How well do first-principles methods describe La3TiBi5 (P63/mcm)?

Volume. Calculations give 28.65 Å³/atom with DFT-PBEsol, 30.23 Å³/atom with DFT-PBE, 30.08 Å³/atom with DFT-r2SCAN, 29.52 Å³/atom with r2SCAN+rVV10 and 30.22 Å³/atom with PET-OMat-S (machine-learned potential). In the lab it is 29.26 Å³/atom (293 K, diffraction).

Lattice constant c. Calculations give 6.474 Å with DFT-r2SCAN. Experiment gives 6.465 Å (293 K, diffraction) and 6.464 Å (293 K, X-ray powder diffraction).

Lattice constant a. Calculations give 9.802 Å with DFT-r2SCAN. In the lab it is 9.699 Å (293 K, diffraction) and 9.699 Å (293 K, X-ray powder diffraction).